CsCo3PtO8 (P63/mmc) by DFT-r2SCAN -> calculated band gap 0.00 eV
orthorhombic Sn$_{2}$AlPd$_{2}$NiHf$_{3}$Li (No. 44) by r2SCANh -> calculated band gap 0.91 eV
monoclinic CuIr (No. 12) by DFT-r2SCAN -> calculated band gap 0.00 eV
hexagonal Mo$_{3}$Zn$_{2}$O$_{8}$ (No. 186) by DFT-HSE06 -> calculated band gap 2.99 eV [experiment: band gap = 1.75 eV (polar hexagonal A2Mo3O8 (kamiokite type), single crystal, optical transmittance)]
tetragonal Al$_{2}$Ga$_{2}$Zn$_{15}$HgS$_{16}$Cl$_{12}$ (No. 81) by r2SCAN+rVV10 -> calculated band gap 2.06 eV
W2Te3 (C2/m) by rev-vdW-DF2 -> calculated band gap 0.00 eV
monoclinic Cd$_{4}$Te$_{2}$SeS (No. 7) by DFT-HSE06 -> calculated band gap 1.70 eV
orthorhombic Sn$_{4}$Au$_{4}$Hf$_{3}$ (No. 31) by DFT-HSE06 -> calculated band gap 0.00 eV